DFT results

PtGa in P213 / PET-MAD-S 1.6 (machine-learned potential) / atomic volume 14.9 A^3/atom
CdCl2 in P-4m2, sheet, 2 layers / PBE0@PBE (remark: doubtful: the cell may not be fully relaxed) / calculated min. direct gap 5.502 eV [experiment: bulk CdCl2 (R-3m): band gap 6.4 eV (single crystal, near-normal-incidence reflectance)]